Simulation summary

When TiNbSn2As2 (space group P4mm) is calculated with HISS, the lowest optical phonon at the zone centre (negative if imaginary) is 48.67 cm⁻¹. We ran DFT-PBEsol on cesium silver indium chloride double perovskite (remark: without LO-TO splitting) and found that its highest zone-center phonon frequency is 276 cm-1. Experimentally, it has a highest zone-centre phonon of 298 cm⁻¹ (powder, Raman spectroscopy). When SrPdF6 (space group Fm-3m) is calculated with DFT-HSE06, the formation energy is -2.42 eV/atom. We ran r2SCAN-L on B6NP5 (space group P3m1) and found that its hole mass (harmonic mean over directions) is 0.353 m_e. We ran DFT-PBEsol on ordered AlP0.5As0.5 (space group P-4m2) and found that its calculated band gap is 1.32 eV. We ran DFT-HSE06 on RbNa2H2F (space group I4/mmm) and found that its mean electron effective mass is 0.96 m_e. We ran DFT-PBEsol on Al2S2Se (space group Imm2) and found that its formation energy is -0.97 eV/atom. We ran DFT-r2SCAN on Ba3Zn3SbAs2H3 (space group R3) and found that its static dielectric constant is 16.2.